Simulation summary

Task: estimate the Tersoff (force field) result for Ge2Si3 [C2/m] (+2.4% biaxial strain in the (001) plane).
Answer: average volume per atom 21.6 Å^3/atom

Q: What does LDA give for cubic CsGaO2 [Fd-3m] (under 10 GPa pressure)?
A: The average volume per atom is 17.4 Å^3/atom.

As measured, unstrained YNbO4 (C2/c) has a volume of 12.36 Å³/atom (diffraction).
Q: What does GGA-PBEsol give for fergusonite YNbO4 [C2/c] (under uniaxial strain of -2.4% in the [100] direction)?
A: The average volume per atom is 12.0 Å^3/atom.

Task: estimate the GGA-PBE result for orthorhombic RuB4 [Pnnm] (under 8 GPa pressure).
Answer: average volume per atom 8.0 Å^3/atom

Task: estimate the PET-MAD-S 1.6 (machine-learned potential) result for hexagonal TiAs [P6_3/mmc] (under uniaxial strain of -0.5% in the [1-100] direction).
Answer: average volume per atom 17.3 Å^3/atom

Q: What does MACE-MPA-0+D3(BJ) (machine-learned potential) give for rhombohedral CdZrO3 [R3c] ((10-10) biaxial strain, ε = -0.5%)?
A: The average volume per atom is 13.2 Å^3/atom.

Q: What does GGA-PBE give for tetragonal PbFe2SnO6 [P4/mmm] (under 1.5 GPa pressure)?
A: The average volume per atom is 11.5 Å^3/atom.

Q: What does GGA-PBEsol give for cubic RbFeF3 [Pm-3m] (remark: not the ground state)?
A: The average volume per atom is 14.1 Å^3/atom.

Q: What does r2SCAN+rVV10 give for ZrTaF6 [I4/mmm]?
A: The average volume per atom is 17.7 Å^3/atom.

Q: What does r²SCAN give for rhombohedral Ni3Cu3Sn2 [R3m] (under 1.5 GPa pressure)?
A: The average volume per atom is 13.1 Å^3/atom.

Q: What does GGA-PBEsol give for rhombohedral Cs2GeCl3I3 [R3m]?
A: The average volume per atom is 37.1 Å^3/atom.

Q: What does PET-OMat-S (machine-learned potential) give for tetragonal ordered Hf0.5Zr0.5VO4 [P422]?
A: The average volume per atom is 10.6 Å^3/atom.

Q: What does r2SCAN+rVV10 give for trigonal TaSnSe4 [P-3m1]?
A: The average volume per atom is 24.3 Å^3/atom.

Experimentally, unstrained LaTaO4 (Cmc21) has a volume of 13.63 Å³/atom (diffraction).
Q: What does r²SCAN give for monoclinic LaTaO4 [P2/c] (under uniaxial strain of +0.5% in the [001] direction)?
A: The average volume per atom is 13.8 Å^3/atom.

Measurements on Ti (P63/mmc) find a volume of 17.64 Å³/atom (diffraction).
Task: estimate the GFN1-xTB (tight binding) result for Ti [P6/mmm].
Answer: average volume per atom 18.3 Å^3/atom

Q: What does r²SCAN give for orthorhombic ZnInAlO4 [Imma] (under uniaxial strain of -4.5% in the [010] direction)?
A: The average volume per atom is 10.8 Å^3/atom.